Q: What does DFT (r2SCAN) give for Ga10Zn6Ge9N26 (space group P3, trigonal)?
A: The formation energy is -0.39 eV per atom.

Q: What does hybrid DFT (HSE06) give for V2O5 (space group Pmmn, orthorhombic)?
A: The formation energy is -2.35 eV per atom.
In experiments on it, the formation enthalpy is -370.6 kcal/mol (298.15 K).

Task: estimate the r2SCAN+rVV10 result for CsBa5Ti17NbSb24 (space group Fmm2).
Answer: formation energy -0.74 eV per atom

Task: estimate the r2SCAN+rVV10 result for ordered ZnTe0.5S0.5 (space group I-42d, tetragonal).
Answer: formation energy -0.72 eV per atom

Task: estimate the DFT (r2SCAN) result for PbK2O2 (space group P-1, triclinic).
Answer: formation energy -1.41 eV per atom

Q: What does DFT (r2SCAN) give for monoclinic NbCeO4?
A: The formation energy is -3.39 eV per atom.

Task: estimate the DFT (r2SCAN) result for GdCeN2 (space group R-3m, rhombohedral).
Answer: formation energy -1.74 eV per atom

Q: What does DFT (r2SCAN) give for In2Pt5Y (space group I4/mmm, tetragonal)?
A: The formation energy is -0.78 eV per atom.

Task: estimate the r2SCAN+rVV10 result for FeMgLaCaO6 (space group Pc, monoclinic).
Answer: formation energy -2.79 eV per atom

Task: estimate the r2SCAN+rVV10 result for ordered Ge0.2Si0.8C (space group P63mc, hexagonal).
Answer: formation energy -0.18 eV per atom

Q: What does DFT (r2SCAN) give for Hf4ScN4 (space group I4/m, tetragonal)?
A: The formation energy is -1.75 eV per atom.

Task: estimate the hybrid DFT (HSE06) result for Ba2Be2O3Te (space group R32).
Answer: formation energy -2.62 eV per atom

Task: estimate the r2SCAN+rVV10 result for TiSb2 (space group Pnnm, orthorhombic).
Answer: formation energy -0.41 eV per atom

Q: What does hybrid DFT (HSE06) give for tetragonal Y2Ge2O7?
A: The formation energy is -2.72 eV per atom.

Q: What does DFT (r2SCAN) give for W2ScSr2N6 (space group I4/mmm, tetragonal)?
A: The formation energy is -1.15 eV per atom.

Q: What does DFT (r2SCAN) give for Re4Os11Cu (space group Amm2) (no spin)?
A: The formation energy is 0.00 eV per atom.

Task: estimate the r2SCAN+rVV10 result for NaSn8Ge22MoTe32 (space group Cm).
Answer: formation energy -0.10 eV per atom

Task: estimate the r2SCAN+rVV10 result for ordered RuTe0.25Se1.75 (space group P21, monoclinic).
Answer: formation energy -0.51 eV per atom

Q: What does DFT (r2SCAN) give for Zn2WTa2 (space group I4/mmm, tetragonal)?
A: The formation energy is 0.11 eV per atom.

Task: estimate the DFT (r2SCAN) result for Co8Ge7B (space group Pm).
Answer: formation energy 0.00 eV per atom

Task: estimate the hybrid DFT (HSE06) result for MgBe2F6 (space group Ibam).
Answer: formation energy -3.47 eV per atom

Task: estimate the r2SCAN+rVV10 result for ordered WTe1.5Se0.5 (space group P-6m2, hexagonal).
Answer: formation energy -0.19 eV per atom

Task: estimate the r2SCAN+rVV10 result for Bi2SiO8S (space group I-4, tetragonal).
Answer: formation energy -1.83 eV per atom

Task: estimate the DFT (r2SCAN) result for NaGdGe38Te8Se32 (space group P1).
Answer: formation energy -0.21 eV per atom

Task: estimate the DFT (r2SCAN) result for Ga2Rh3Sc (space group P-3m1, trigonal).
Answer: formation energy -0.94 eV per atom

Task: estimate the HSE06+D3 result for Hg2BF7 (space group R-3m, rhombohedral).
Answer: formation energy -2.04 eV per atom

Q: What does DFT (r2SCAN) give for TiAlInGeO6 (space group C2, monoclinic)?
A: The formation energy is -2.41 eV per atom.

Q: What does DFT (r2SCAN) give for Ti29O14N21 (space group R-3, rhombohedral)?
A: The formation energy is -2.35 eV per atom.

Task: estimate the DFT (r2SCAN) result for KCu2PaSe4 (space group Cm).
Answer: formation energy -1.13 eV per atom

Task: estimate the r2SCAN+rVV10 result for CuSe (space group P63mc).
Answer: formation energy -0.16 eV per atom
In experiments on CuSe (P63/mmc), the formation enthalpy is -39.6 kJ/mol (at 298 K, by calorimetry).

Task: estimate the DFT (r2SCAN) result for NbKTeO6 (space group Ima2, orthorhombic).
Answer: formation energy -2.04 eV per atom

Task: estimate the DFT (r2SCAN) result for OsLu2 (space group I4/mmm, tetragonal).
Answer: formation energy -0.35 eV per atom